Q: What does SCAN give for SrCaPb2O6 [I-42m] (remark: doubtful: it includes the strain energy of another functional's geometry)?
A: The formation energy per atom is -1.9 eV per atom.

Q: What does GGA-PBE give for rhombohedral ordered PbS$_{0.6}$Se$_{0.2}$Te$_{0.2}$ [R3m] (remark: doubtful: it includes the strain energy of another functional's geometry)?
A: The formation energy per atom is -0.5 eV per atom.

Q: What does GGA-PBE give for hexagonal GeTe [P6$_3$/mmc] (remark: doubtful: it includes the strain energy of another functional's geometry)?
A: The formation energy per atom is 0.0 eV per atom.
Experiment gives GeTe (R3m) a formation enthalpy of -33.5 kJ/mol.

Task: estimate the PBE+D3 result for In3GaP4 [R3m] (remark: doubtful: it includes the strain energy of another functional's geometry).
Answer: formation energy per atom -0.3 eV per atom

Q: What does PBE+D3(BJ) give for trigonal WSSe [P-3m1]?
A: The formation energy per atom is -0.8 eV per atom.

Q: What does r2SCAN+rVV10 give for tetragonal ordered Ge$_{2.5}$Si$_{0.5}$N$_4$ [I-4] (remark: doubtful: it includes the strain energy of another functional's geometry)?
A: The formation energy per atom is -0.4 eV per atom.

Task: estimate the rev-vdW-DF2 result for a nanosheet of monoclinic HfTaSe$_4$ [P2/m] (1 layer) (remark: doubtful: it includes the strain energy of another functional's geometry).
Answer: formation energy per atom -1.0 eV per atom

Task: estimate the GGA-PBE result for rhombohedral Fe$_4$Co [R-3m] (remark: doubtful: it includes the strain energy of another functional's geometry).
Answer: formation energy per atom 0.2 eV per atom

Task: estimate the SevenNet-l3i5 (machine-learned potential) result for rhombohedral CuZn [R-3m].
Answer: formation energy per atom -0.1 eV per atom
In experiments on CuZn (Pm-3m), the formation enthalpy is -23 kJ/mol.

Q: What does GGA-PBE give for monoclinic ordered AlTa$_{0.5}$Nb$_{0.5}$O$_4$ [P2] (remark: doubtful: it includes the strain energy of another functional's geometry)?
A: The formation energy per atom is -2.9 eV per atom.

Task: estimate the r2SCAN+D3(BJ) result for trigonal ordered GaTe$_{0.5}$Se$_{0.5}$ [P3m1] (remark: doubtful: it includes the strain energy of another functional's geometry).
Answer: formation energy per atom -0.5 eV per atom

Q: What does PET-OMat-S (machine-learned potential) give for trigonal Ti$_4$Al$_2$CN [P-3m1]?
A: The formation energy per atom is -1.0 eV per atom.

Q: What does r2SCAN+D3(BJ) give for AlB2N2P [Cm]?
A: The formation energy per atom is -0.6 eV per atom.

Task: estimate the SevenNet-0 (machine-learned potential) result for tetragonal Nb$_4$NiSn [P4/mcc].
Answer: formation energy per atom 0.0 eV per atom

Q: What does rev-vdW-DF2 give for trigonal Pb$_3$Si$_2$C$_3$ [P3m1]?
A: The formation energy per atom is 0.5 eV per atom.

Task: estimate the PET-OMat-S (machine-learned potential) result for trigonal HfWC [P3m1].
Answer: formation energy per atom -0.4 eV per atom

Q: What does r²SCAN give for rhombohedral ordered Mg$_{0.5}$Zn$_{0.5}$SnO$_3$ [R3]?
A: The formation energy per atom is -2.0 eV per atom.

Task: estimate the PW91 result for 4H-SiC (remark: doubtful: it includes the strain energy of another functional's geometry).
Answer: formation energy per atom -0.3 eV per atom
As measured, it has a formation enthalpy of -66.6 kJ/mol (4H).

Task: estimate the MACE-MPA-0 (machine-learned potential) result for rhombohedral Ta$_3$C$_2$N [R32].
Answer: formation energy per atom -0.5 eV per atom

Task: estimate the PBE+D3(BJ) result for a sheet of SnPt2Se6 [C2/m] (1 layer).
Answer: formation energy per atom -0.3 eV per atom

Q: What does r2SCAN+D3(BJ) give for trigonal Hf$_2$ZrS$_2$Se$_4$ [P3m1]?
A: The formation energy per atom is -1.7 eV per atom.

Task: estimate the r²SCAN result for triclinic TiBrCl$_3$ [P1] (remark: doubtful: it includes the strain energy of another functional's geometry).
Answer: formation energy per atom -1.7 eV per atom

Task: estimate the LAK result for zinc-blende ZnS (remark: doubtful: it includes the strain energy of another functional's geometry).
Answer: formation energy per atom -1.1 eV per atom
In the lab, it shows a formation enthalpy of -206.1 kJ/mol.

Task: estimate the PW91 result for pyrochlore Y$_2$Zr$_2$O$_7$ (remark: doubtful: it includes the strain energy of another functional's geometry).
Answer: formation energy per atom -3.6 eV per atom
In experiments on Y2Zr2O7 (Fm-3m), the formation enthalpy is -985.18 kcal/mol (298 K).

Q: What does GGA-PBE give for monoclinic ordered Ta$_{0.5}$Nb$_{0.5}$OS [Cm] (remark: doubtful: it includes the strain energy of another functional's geometry)?
A: The formation energy per atom is -1.7 eV per atom.

Q: What does DFT-LDA give for trigonal ordered Cd$_{0.5}$Zn$_{0.5}$Se [P3m1]?
A: The formation energy per atom is -0.6 eV per atom.

Task: estimate the GGA-PBE result for trigonal ordered In$_{0.5}$Ga$_{0.25}$Al$_{0.25}$P [P3m1].
Answer: formation energy per atom -0.3 eV per atom

Task: estimate the MACE-MPA-0+D3(BJ) (machine-learned potential) result for a nanosheet of monoclinic HfPt$_2$Se$_6$ [C2/m] (1 layer).
Answer: formation energy per atom -0.5 eV per atom

Q: What does PBE+D4 give for CsCl-type RbI [Pm-3m] (remark: doubtful: it includes the strain energy of another functional's geometry)?
A: The formation energy per atom is -1.7 eV per atom.
Experiment gives RbI (B1, Fm-3m) a formation enthalpy of -1.73 eV/atom (298.15 K).

Q: What does revPBE give for monoclinic Ag$_2$PdP$_2$O$_7$ [C2/c] (remark: doubtful: it includes the strain energy of another functional's geometry)?
A: The formation energy per atom is -1.3 eV per atom.

Q: What does MS2 give for trigonal ordered PtS$_{0.5}$SeTe$_{0.5}$ [P3m1] (remark: doubtful: it includes the strain energy of another functional's geometry)?
A: The formation energy per atom is -0.3 eV per atom.

Q: What does GGA-PBE give for TiW3Fe8 [P3m1] (remark: doubtful: it includes the strain energy of another functional's geometry)?
A: The formation energy per atom is 0.0 eV per atom.